Compound, Space group, Case, observed, Functional, Remark, Maximum zone-center phonon frequency (no LO-TO splitting) [cm⁻¹]
La3YN, Pm-3m, on the lattice of La3InN, -, MACE-MPA-0 (machine-learned potential), without LO-TO splitting, 189
In8TeSSe6, R3m, -, -, PET-OMat-S+D3(BJ) (machine-learned potential), without LO-TO splitting, 256
GaAl2PAs2, P3m1, +1% uniaxial strain parallel to [0001], -, GGA-PBEsol, without LO-TO splitting, 414
GeSiC2, P63mc, on the lattice of TiSiC2, -, GGA-PBE, without LO-TO splitting, 837
MgZn3O4 (magnesium zinc oxide), Pmm2, -, -, GGA-PBE, without LO-TO splitting, 533
SnGe2SiO8, C2, -, -, SevenNet-0 (machine-learned potential), without LO-TO splitting, 1003
potassium niobate, Amm2, +2% uniaxial strain parallel to [100], "unstrained KNbO3 (orthorhombic perovskite, Amm2): highest zone-centre phonon 601 cm⁻¹ (ceramic, Raman)", GGA-PBE, without LO-TO splitting, 582
Pd2GeSi, Pmm2, -, -, PET-OMat-S (machine-learned potential), without LO-TO splitting, 306
Zr2N2S, P63/mmc, "ε = +3% along [1-100], all other strain components zero", -, r²SCAN, without LO-TO splitting, 649
CdZn2Te3, I-4m2, +4.5% shear strain between [001] and [110], -, GGA-PBE, without LO-TO splitting, 176
InGaN2 (indium gallium nitride), P-4m2, "+1% biaxial strain in (001), no Poisson relaxation", -, PBE+D4, without LO-TO splitting, 593
Pt8GeSi3, P2/m, -, -, GGA-PBEsol, without LO-TO splitting, 379
In3Ga2P3As2, R3m, -, -, SevenNet-0 (machine-learned potential), without LO-TO splitting, 318
δ′-niobium nitride, -, -, -, GGA-PBE, without LO-TO splitting, 639
zinc blende gallium bismuthide, -, "biaxial ε_∥ = -2%, (110) plane", -, GGA-PBE, without LO-TO splitting, 178
ZrTaCN, P4/mmm, -, -, GGA-PBEsol, without LO-TO splitting, 610